Simulation summary

Bi<sub>4</sub>Fe<sub>3</sub>Tm<sub>3</sub> (space group Fdd2) | DFT (PBE) | cell parameter a 13.78 Å | b lattice parameter 13.94 Å | c 9.816 Å
monoclinic WO3 (space group P21/c), +1% biaxial strain in the (001) plane | DFT (PBEsol) | cell parameter a 7.691 Å | b lattice parameter 7.574 Å | c 7.647 Å | density 6.913 g/cc | nearest-neighbor distance averaged over all atoms 1.811 Å | shortest O–neighbor distance in the first coordination shell 1.804 Å [experiment: WO3 (monoclinic, P21/c): a = 7.297, b = 7.528, c = 7.68 Å (powder, P21/n setting, XRD Rietveld refinement, on the paper's own axes); unstrained WO3 (P21/c): density 7.16 g/cm³]
Pt<sub>5</sub>Ba (space group P6/mmm) | DFT (PBEsol) | cell parameter a 5.532 Å | c 4.297 Å | density 16.23 g/cc | nearest-neighbor distance averaged over all atoms 2.763 Å | shortest Ba–neighbor distance in the first coordination shell 3.194 Å | longest center-to-vertex distance in the Ba coordination polyhedron 3.502 Å [experiment: a = 5.505, c = 4.337 Å (CaCu5 type, X-ray powder diffraction), density 16.21 g/cm³ (CaCu5 type, X-ray density, X-ray powder diffraction)]
HgRuP2 (space group R3m) | r2SCAN meta-GGA | cell parameter a 3.837 Å | c 19.46 Å | density 7.297 g/cc | nearest-neighbor distance averaged over all atoms 2.292 Å | shortest Hg–neighbor distance in the first coordination shell 2.517 Å | longest center-to-vertex distance in the Hg coordination polyhedron 2.566 Å
monoclinic copper germanium sulfide, +2% biaxial strain in the (001) plane | DFT (PBEsol) | cell parameter a 6.512 Å | b lattice parameter 11.35 Å | c 6.351 Å | density 4.450 g/cc | nearest-neighbor distance averaged over all atoms 2.259 Å | shortest S–neighbor distance in the first coordination shell 2.237 Å [experiment: Cu2GeS3 (Cc): a = 5.3 Å (on the paper's own axes); unstrained Cu2GeS3 (Cc): density 4.36 g/cm³]
MoTa<sub>5</sub>C<sub>6</sub> (space group C2/m) | DFT (PBEsol) | cell parameter a 16.25 Å | b lattice parameter 3.131 Å | c 5.419 Å | density 13.69 g/cc | nearest-neighbor distance averaged over all atoms 2.205 Å | angle β between the conventional lattice vectors a and c 109.4 deg
GaIn<sub>3</sub>Te<sub>4</sub> (space group I422), -2.4% uniaxial strain along [001] | DFT (PBEsol) | cell parameter a 8.251 Å | c 6.853 Å | density 6.582 g/cc | nearest-neighbor distance averaged over all atoms 2.973 Å | shortest Ga–neighbor distance in the first coordination shell 3.426 Å | longest center-to-vertex distance in the Ga coordination polyhedron 3.450 Å
Al<sub>4</sub>SbAs<sub>3</sub> (space group P-43m) | DFT (PBEsol) | cell parameter a 5.804 Å | density 3.860 g/cc | nearest-neighbor distance averaged over all atoms 2.499 Å | shortest As–neighbor distance in the first coordination shell 2.484 Å | longest center-to-vertex distance in the As coordination polyhedron 2.484 Å
TaNb2WO8 (space group P-1), -3% uniaxial strain along [010] | r2SCAN meta-GGA | cell parameter a 4.990 Å | b lattice parameter 5.485 Å | c 5.696 Å | density 8.241 g/cc | nearest-neighbor distance averaged over all atoms 1.994 Å | shortest O–neighbor distance in the first coordination shell 1.960 Å
Co<sub>7</sub>Mo<sub>3</sub>W<sub>3</sub> (space group R3m) | DFT (PBEsol) | cell parameter a 4.688 Å | c 25.29 Å | density 12.96 g/cc | nearest-neighbor distance averaged over all atoms 2.461 Å
PZT 50/50 (Pb<sub>2</sub>ZrTiO<sub>6</sub>) (space group P4mm), +0.5% biaxial strain in the (001) plane | DFT-LDA | cell parameter a 3.987 Å | c 8.237 Å | density 8.238 g/cc | nearest-neighbor distance averaged over all atoms 2.061 Å | shortest Zr–neighbor distance in the first coordination shell 1.975 Å | longest center-to-vertex distance in the Zr coordination polyhedron 2.040 Å
PtCoRuSi<sub>6</sub> (space group I4mm) | DFT (PBEsol) | cell parameter a 3.835 Å | c 17.65 Å | density 6.698 g/cc | nearest-neighbor distance averaged over all atoms 2.368 Å
Ga<sub>2</sub>TeS (space group R-3m), -0.5% biaxial strain in the (10-10) plane | r2SCAN meta-GGA | cell parameter a 3.950 Å | c 19.04 Å | density 5.822 g/cc | nearest-neighbor distance averaged over all atoms 2.723 Å | shortest S–neighbor distance in the first coordination shell 2.676 Å | longest center-to-vertex distance in the S coordination polyhedron 2.704 Å
Ga<sub>7</sub>P<sub>4</sub>Sb<sub>3</sub> (space group Cm) | DFT (PBE) | cell parameter a 13.62 Å | b lattice parameter 4.109 Å | c 12.26 Å | density 4.752 g/cc | nearest-neighbor distance averaged over all atoms 2.445 Å | angle β between the conventional lattice vectors a and c 95.78 deg
MgPbZnS3 (space group Imm2) | DFT (PBE) | cell parameter a 3.787 Å | b lattice parameter 5.695 Å | c 11.59 Å | density 5.224 g/cc | nearest-neighbor distance averaged over all atoms 2.582 Å | shortest Mg–neighbor distance in the first coordination shell 2.565 Å
NiPtGeSi (space group Pm), +3% biaxial strain in the (100) plane | DFT (PBEsol) | cell parameter a 5.279 Å | b lattice parameter 3.598 Å | c 6.091 Å | density 10.18 g/cc | nearest-neighbor distance averaged over all atoms 2.372 Å | shortest Ge–neighbor distance in the first coordination shell 2.403 Å
SnS (space group Pnma), +1.5% biaxial strain in the (100) plane | DFT (PBEsol) | cell parameter a 11.01 Å | b lattice parameter 4.046 Å | c 4.290 Å | density 5.240 g/cc | nearest-neighbor distance averaged over all atoms 2.630 Å | shortest S–neighbor distance in the first coordination shell 2.630 Å [experiment: SnS (Pnma): a = 11.4, b = 4.091, c = 4.21 Å (diffraction, on the paper's own axes); unstrained SnS (orthorhombic, Pnma): density 5.22 g/cm³ (298 K)]
Sr5Fe2IrO10 (space group I4/mmm) | PBE+U | cell parameter a 5.383 Å | c 18.20 Å
Cr<sub>4</sub>NbTa (space group F-43m) | DFT (PBEsol) | cell parameter a 6.859 Å | density 9.917 g/cc | nearest-neighbor distance averaged over all atoms 2.565 Å | shortest Nb–neighbor distance in the first coordination shell 2.844 Å | longest center-to-vertex distance in the Nb coordination polyhedron 2.970 Å
InNiNd<sub>4</sub> (space group F-43m) | DFT (PBE) | cell parameter a 14.00 Å
Co<sub>2</sub>SiGe (space group Pmc2<sub>1</sub>), -1.6% uniaxial strain along [100] | DFT (PBE) | cell parameter a 2.996 Å | b lattice parameter 6.111 Å | c 5.403 Å | density 7.338 g/cc | nearest-neighbor distance averaged over all atoms 2.309 Å | shortest Ge–neighbor distance in the first coordination shell 2.334 Å
ZrSi3O8 (space group Fmm2), +3% biaxial strain in the (100) plane | r2SCAN meta-GGA | cell parameter a 5.287 Å | b lattice parameter 13.31 Å | c 14.37 Å | density 1.993 g/cc | nearest-neighbor distance averaged over all atoms 1.650 Å | shortest Si–neighbor distance in the first coordination shell 1.618 Å
In<sub>2</sub>NTe (space group R-3m) | DFT (PBE) | cell parameter a 3.800 Å | c 20.18 Å | density 7.330 g/cc | nearest-neighbor distance averaged over all atoms 2.650 Å
half-Heusler BiPtLu (space group F-43m) | DFT-LDA | cell parameter a 6.514 Å | density 13.92 g/cc | nearest-neighbor distance averaged over all atoms 2.821 Å [experiment: a = 6.586 Å (295 K, powder X-ray diffraction refinement)]